WZrS3Se (P3m1)
functional: r²SCAN
remark: doubtful: it includes the strain energy of another functional's geometry
formation energy per atom: -1.1 eV atom⁻¹

Mg6S2Se3Te (P3m1)
functional: PET-OMAD-S+D3(BJ) (machine-learned potential)
C44: 10.93 GPa
Poisson's ratio (Voigt–Reuss–Hill average): 0.384
isotropic aggregate VP: 4.570 km/s
vt (polycrystal): 1.982 km/s
θD^el: 227.6 K

Pb3HfTi2O9 (P4/mmm)
functional: GGA-PBE
calculated electronic band gap: 1.7 eV

Sb (Im-3m)
functional: PBE+D3(BJ)
cell volume per atom: 26 Å³ per atom
experiment: Sb (R-3m): volume = 30.21 Å³/atom (299 K, diffraction)

goethite (HFeO2) (Pnma), +3% biaxial strain in the (010) plane, other dimensions held
functional: GGA-PBE
remark: doubtful
hole effective mass mh* harmonically averaged over directions: 1.639 mₑ
elastic strain energy: 8.209 meV atom⁻¹

Pb5Ge3O8 (Cm), (010) biaxial strain, ε = -3%
functional: rev-vdW-DF2
calculated smallest direct gap: 0.708 eV

Cs2InBiBrCl5 (I4mm)
functional: GGA-PBE
calculated electronic band gap: 1.4 eV

AgSbPCl (Amm2), external pressure of 3 GPa
functional: DFT-LDA
cell volume per atom: 20 Å³ per atom

2H-SiC (P63mc), started as wurtzite
functional: r2SCAN+D3(BJ)
cell volume per atom: 10 Å³ per atom
experiment: volume = 10.34 Å³/atom (diffraction)

WTi3O8 (C222), (010) biaxial strain, ε = -1.5%
functional: GGA-PBEsol
a: 5.358 Å
unit-cell parameter b: 9.735 Å
unit-cell parameter c: 5.361 Å
ρ: 5.409 g/cc
⟨dNN⟩: 1.931 Å
distance from oxygen to the closest atom in its first coordination shell: 1.909 Å

ordered Sn0.2Si0.8C (I-4)
functional: GGA-PBEsol
C13: 129.8 GPa
C33: 350.5 GPa
C44: 207.1 GPa
Poisson's ratio (Voigt–Reuss–Hill average): 0.188
Vickers hardness (empirical model): 24.10 GPa
isotropic aggregate VP: 9.835 km/s

ordered MgS0.5Se0.5 (P-4m2)
functional: DFT-LDA
calculated smallest direct gap: 2.741 eV